Computed values

| compound | symmetry | system | expt. | theory | result |
|---|---|---|---|---|---|
| Zn$_3$S$_2$Se | P$\bar{3}$m1, #164 | - | - | r²SCAN | ρ 5.505 g/cm3; average nearest-neighbor distance 2.560 Å; cell length a 3.637 Å; lattice parameter c 8.934 Å; average Zn-site bond length (6 nearest neighbors) 2.575 Å |
| InAl$_2$Sb$_3$ (indium aluminum antimonide) | P3m1, #156 | - | - | PBEsol | ρ 4.765 g/cm3; average nearest-neighbor distance 2.691 Å; cell length a 4.444 Å; lattice parameter c 10.88 Å; average Sb-site bond length (4 nearest neighbors) 2.722 Å |
| ZrHf$_7$Si$_8$ (zirconium hafnium silicide) | Pmmm, #47 | - | - | r²SCAN | ρ 9.225 g/cm3; average nearest-neighbor distance 2.699 Å; cell length a 3.865 Å; b 7.551 Å; lattice parameter c 9.654 Å; average Hf-site bond length (12 nearest neighbors) 2.951 Å |
| CaSrNF | R3m, #160 | - | - | PBEsol | ρ 3.969 g/cm3; average nearest-neighbor distance 2.496 Å; cell length a 3.619 Å; lattice parameter c 17.79 Å; average Ca-site bond length (3 nearest neighbors) 2.413 Å |
| Ta$_2$Nb$_4$Se$_{15}$ (tantalum niobium selenide) | Cm, #8 | - | - | r²SCAN | ρ 5.640 g/cm3; average nearest-neighbor distance 2.520 Å; cell length a 16.17 Å; b 9.020 Å; lattice parameter c 8.981 Å; conventional unit cell angle β 120.5 ° |
| LiZnN (lithium zinc nitride) | P$\bar{4}$3m, #215 | - | LiZnN (antifluorite type, F-43m): density = 4.61 g/cm³ | LDA | ρ 4.974 g/cm3; average nearest-neighbor distance 2.102 Å; cell length a 4.867 Å |
| Sr2TiHfO6 | P4mm | - | - | LDA | ρ 6.589 g/cm3; average nearest-neighbor distance 2.069 Å; cell length a 5.577 Å; lattice parameter c 4.032 Å; average Hf-site bond length (6 nearest neighbors) 2.026 Å |
| B2 NiAl | Pm$\bar{3}$m, #221 | - | density = 5.9 g/cm³ (B2, approximate), a = 2.887 Å (B2 (CsCl type), stoichiometric) | PBE | ρ 5.871 g/cm3; average nearest-neighbor distance 2.506 Å; cell length a 2.894 Å; average Al-site bond length (8 nearest neighbors) 2.506 Å |
| rock-salt HfN | Fm-3m | - | density = 14 g/cm³, a = 4.527 Å (powder X-ray diffraction) | PBE | ρ 13.58 g/cm3; cell length a 4.549 Å |
| Na$_2$MnN$_2$ (sodium manganese nitride) | P$\bar{3}$m1, #164 | - | - | PBEsol | ρ 3.199 g/cm3; average nearest-neighbor distance 2.123 Å; cell length a 2.975 Å; lattice parameter c 8.734 Å; average Na-site bond length (3 nearest neighbors) 2.321 Å |
| CdHgTe$_2$ (cadmium mercury telluride) | R3m, #160 | - | - | PBE | ρ 6.450 g/cm3; average nearest-neighbor distance 2.872 Å; cell length a 4.698 Å; lattice parameter c 22.96 Å; shortest distance between mercury and a neighbouring atom 2.877 Å |
| Hg$_2$STe | Cm, #8 | - | - | r²SCAN | ρ 7.606 g/cm3; average nearest-neighbor distance 2.636 Å; cell length a 29.01 Å; b 4.426 Å; lattice parameter c 7.658 Å; conventional unit cell angle β 94.92 ° |
| MgO (magnesium oxide) | - | +0.75% [110] uniaxial strain | unstrained MgO (magnesia, Fm-3m): density = 3.58 g/cm³ | PBE | ρ 3.478 g/cm3; average nearest-neighbor distance 2.118 Å; distance from oxygen to the closest atom in its first coordination shell 2.118 Å; distance from oxygen to the furthest atom in its first coordination sphere 2.131 Å; average transverse strain -0.130 % |
| NbSbI | P$\bar{6}$m2, #187 | - | - | rev-vdW-DF2 | ρ 7.423 g/cm3; average nearest-neighbor distance 2.856 Å; cell length a 3.468 Å; lattice parameter c 14.67 Å; average Sb-site bond length (4 nearest neighbors) 3.027 Å |
| HfZrN$_2$ (hafnium zirconium nitride) | P$\bar{3}$m1, #164 | - | - | PBEsol | ρ 10.69 g/cm3; average nearest-neighbor distance 2.256 Å |
| GeGa$_4$Te$_7$ | P$\bar{3}$m1, #164 | - | - | rev-vdW-DF2 | ρ 6.472 g/cm3; average nearest-neighbor distance 2.832 Å; average Ga-site bond length (6 nearest neighbors) 2.895 Å |